orthorhombic GeSi₅ (Cmc2₁); PBE; mean electron mass: 0.25 m_e
trigonal Hg₂SSe (P3m1), biaxially strained by -3.6% in the (0001) plane; PBE (remark: without LO-TO splitting); top optical phonon: 242 cm-1
CoAg (P-6m2), -2.4% uniaxial strain along [11-20]; SevenNet-0 (machine-learned potential); volume: 14.4 Å³/atom
orthorhombic FeCoB (Fmmm); r2SCAN; calculated band gap: 0.00 eV
rhombohedral MoW₃S₈ (R3m), biaxially strained by -0.75% in the (0001) plane; PBE+D3(BJ); lowest optical phonon at the zone centre (negative if imaginary): 133.1 cm⁻¹; mean electronic relative permittivity: 11.97; long-wavelength refractive index (mean over directions): 3.460
monoclinic Zr₂Ti₂Hf₃Si₅ (C2), under 1.5 GPa pressure; r2SCAN; volume: 17.4 Å³/atom
TaNb4N5 (Cm); r2SCAN; lattice constant a: 7.699 Å; lattice constant b: 2.950 Å; lattice constant c: 10.04 Å; density: 9.527 g/cm³; mean distance to the nearest neighbour: 2.225 Å; β of the conventional cell: 107.8 °
rhombohedral Ni₄AgCuSn₂ (R-3m), +2.25% axial strain in the [0001] direction; PBE; density of states within about 0.2 eV of the Fermi level: 0.586 states/eV per atom; energy relative to the unstrained cell: 3.842 meV/atom; uniaxial stress, positive in tension: 3.449 GPa
GaAlAs2 (P3m1); GLLB-SC; calculated band gap: 1.38 eV
orthorhombic W₂ReS₆O₃ (Cmmm); PBEsol; energy of formation: -0.65 eV/atom
cubic BAs (F-43m), biaxially strained by -2.4% in the (001) plane; HSE06@PBE; calculated band gap: 1.54 eV; vs experiment: unstrained BAs (cubic (zinc blende), F-43m): band gap 1.82 eV (single crystal, 300 K, UV-visible absorption)
trigonal Al₅InSb₆ (P31m), +2% biaxial strain in (0001), no Poisson relaxation; LDA (remark: without LO-TO splitting); top optical phonon: 307 cm-1